Computed values

According to DFT-HSE06, orthorhombic RbLiBa2Th4CO3F12 (Cmme) has a theoretical energy gap of 4.07 eV. At the r2SCAN+U level, orthorhombic potassium cuprate(III) (KCuO2) (Cmcm) shows a cell volume per atom of 17.3 Å^3/atom. Experiment gives it a volume of 17.39 Å³/atom (diffraction).